We ran PET-OMat-S (machine-learned potential) on B2CoIr2Sc in Cccm (-2% equibiaxial strain in (010)) and found that its volume is 11.9 Å^3/atom.
When CsF6Ge2K in Pm is calculated with PET-MAD-S 1.6 (machine-learned potential), the volume is 20.0 Å^3/atom.
When BN in F-43m (+0.5% biaxial strain in the (111) plane) is calculated with DFT (LDA), the volume is 5.8 Å^3/atom. As measured, unstrained BN (F-43m) has a volume of 5.91 Å³/atom (diffraction).
When CsNbO4Rb2 in I-42m is calculated with DFT-PBEsol, the volume is 24.5 Å^3/atom.
We ran DFT-PBEsol on ordered Sc0.75Al0.25N in Pm-3m (under uniaxial strain of -2.25% in the [001] direction) and found that its volume is 10.4 Å^3/atom.
When LiMgNaSe2 in P3m1 is calculated with PET-MAD-S 1.6 (machine-learned potential), the volume is 22.3 Å^3/atom.
When L12 Ni3Sn in Pm-3m is calculated with HSE12, the volume is 12.4 Å^3/atom. In the lab, it shows a volume of 13.03 Å³/atom (diffraction).
When AgGaSc in P-6m2 (under uniaxial strain of +0.75% in the [1-100] direction) is calculated with PET-MAD-S 1.6 (machine-learned potential), the volume is 18.4 Å^3/atom.